rhombohedral Ca3NiMnO6 (R-3c), ε_biax = -2.4% in the (11-20) plane by PBEsol+U (remark: not the ground state) → largest local magnetic moment (spin contribution) 3.005 μB [measured: unstrained Ca3NiMnO6 (R-3c): ordered moment 2.2 μB (for Mn, neutron powder diffraction)]
orthorhombic Cs2Li2RhO4 (Immm), ε_biax = +3% in the (001) plane by SCAN+rVV10 → largest local magnetic moment (spin contribution) 0.536 μB
cubic perovskite lanthanum cobalt oxide by BLYP (remark: doubtful) → largest local magnetic moment (spin contribution) 1.413 μB
trigonal CaMnZnF6 (P312) by DFT-PBEsol → largest local magnetic moment (spin contribution) 4.449 μB
rhombohedral BiVCl6 (R-3) by LAK → largest local magnetic moment (spin contribution) 1.867 μB
Ni2SiO4 (Fd-3m), -0.5% uniaxial strain along [111] by hybrid DFT (HSE06) → largest local magnetic moment (spin contribution) 1.713 μB, strain energy per atom 0.231 meV/atom, σ_uniaxial (tensile > 0) -1.411 GPa [measured: Ni2SiO4 (Pnma): ordered moment 2.08 μB (for Ni, the larger of two sites' moments, at 2 K, by neutron diffraction, on a powder)]
triclinic Fe3As2O8 (P-1) by hybrid DFT (HSE06) → largest local magnetic moment (spin contribution) 3.545 μB
trigonal BaNiO2 (P3121), moments aligned in the same direction by hybrid DFT (HSE06) → largest local magnetic moment (spin contribution) 1.671 μB